Calculated properties

Compound; Symmetry; Method; Result; measured
K3GaO3; C2/m; r2SCAN; "hydrostatic pressure coefficient of the energy gap 87.3 meV/GPa; theoretical band-gap deformation potential dE_g/d ln V -3.73 eV; theoretical direct-gap volume deformation potential a_V -3.73 eV; B 42.7 GPa"; -
Sr4P2BrCl; P2/m; r2SCAN+rVV10; "hydrostatic pressure coefficient of the energy gap -91.1 meV/GPa; theoretical band-gap deformation potential dE_g/d ln V 3.14 eV; theoretical direct-gap volume deformation potential a_V 3.14 eV; B 34.5 GPa"; -
NaCuTe; P4/nmm; r2SCAN; "hydrostatic pressure coefficient of the energy gap 94.6 meV/GPa; theoretical band-gap deformation potential dE_g/d ln V -3.51 eV; theoretical direct-gap volume deformation potential a_V -3.51 eV; B 37.1 GPa"; -
CrNbO4; C2/m; r2SCAN+U; "hydrostatic pressure coefficient of the energy gap -17.7 meV/GPa; theoretical band-gap deformation potential dE_g/d ln V 3.16 eV; theoretical direct-gap volume deformation potential a_V 3.14 eV; d ln μ/d ln V of the magnetic moment μ 0.20; B 179 GPa"; CrNbO4 (alloy, P42/mnm): bulk modulus 180 GPa
Co2MnO6; P-1; r2SCAN+U+rVV10; "hydrostatic pressure coefficient of the energy gap -41.4 meV/GPa; theoretical band-gap deformation potential dE_g/d ln V 1.96 eV; theoretical direct-gap volume deformation potential a_V 2.29 eV; d ln μ/d ln V of the magnetic moment μ 0.16; B 47.3 GPa"; -
SrCo2V2O8; I4_1cd; r2SCAN+U; "hydrostatic pressure coefficient of the energy gap -23.4 meV/GPa; theoretical band-gap deformation potential dE_g/d ln V 2.20 eV; theoretical direct-gap volume deformation potential a_V 2.20 eV; d ln μ/d ln V of the magnetic moment μ 0.08; B 94.0 GPa"; -
Mn3O4; I4_1/amd; r2SCAN+U; "hydrostatic pressure coefficient of the energy gap -16.2 meV/GPa; theoretical band-gap deformation potential dE_g/d ln V 2.27 eV; theoretical direct-gap volume deformation potential a_V 2.23 eV; d ln μ/d ln V of the magnetic moment μ 0.19; B 140 GPa"; bulk modulus 137 GPa (hausmannite, powder, isothermal, pressure derivative assumed 4, static compression)
C10H12CdO8; C2/c; r2SCAN+rVV10; "hydrostatic pressure coefficient of the energy gap -38.8 meV/GPa; theoretical band-gap deformation potential dE_g/d ln V 0.81 eV; theoretical direct-gap volume deformation potential a_V 0.81 eV; B 20.8 GPa"; -
Cr3W(PO4)6; P1; r2SCAN+U; "hydrostatic pressure coefficient of the energy gap 29.7 meV/GPa; theoretical band-gap deformation potential dE_g/d ln V -1.83 eV; theoretical direct-gap volume deformation potential a_V -1.83 eV; d ln μ/d ln V of the magnetic moment μ 0.61; B 61.6 GPa"; -
Cs3TiCl6; C2/c; r2SCAN+U+rVV10; "hydrostatic pressure coefficient of the energy gap -8.4 meV/GPa; theoretical band-gap deformation potential dE_g/d ln V 0.16 eV; theoretical direct-gap volume deformation potential a_V 0.15 eV; d ln μ/d ln V of the magnetic moment μ 0.06; B 19.3 GPa"; -
CaMn2ZrO6; R3; r2SCAN+U; "hydrostatic pressure coefficient of the energy gap -30.4 meV/GPa; theoretical band-gap deformation potential dE_g/d ln V 4.16 eV; theoretical direct-gap volume deformation potential a_V 4.78 eV; d ln μ/d ln V of the magnetic moment μ 0.14; B 137 GPa"; -
Cd2OS; Cmc2_1; r2SCAN; "hydrostatic pressure coefficient of the energy gap 29.3 meV/GPa; theoretical band-gap deformation potential dE_g/d ln V -2.28 eV; theoretical direct-gap volume deformation potential a_V -3.16 eV; B 77.8 GPa"; -
α-NaNH2; Fddd; r2SCAN; "hydrostatic pressure coefficient of the energy gap 145 meV/GPa; theoretical band-gap deformation potential dE_g/d ln V -1.34 eV; theoretical direct-gap volume deformation potential a_V -1.38 eV; B 9.3 GPa"; -
C24H18CuN2O8; P-1; r2SCAN+rVV10; "hydrostatic pressure coefficient of the energy gap 17.9 meV/GPa; theoretical band-gap deformation potential dE_g/d ln V -0.21 eV; theoretical direct-gap volume deformation potential a_V -0.16 eV; B 11.9 GPa"; -
BaBi2F8; C2/m; r2SCAN; "hydrostatic pressure coefficient of the energy gap 4.1 meV/GPa; theoretical band-gap deformation potential dE_g/d ln V -0.32 eV; theoretical direct-gap volume deformation potential a_V -0.84 eV; B 76.7 GPa"; -
AlNbO4; P2/c; r2SCAN; "hydrostatic pressure coefficient of the energy gap 10.0 meV/GPa; theoretical band-gap deformation potential dE_g/d ln V -2.10 eV; B 211 GPa"; -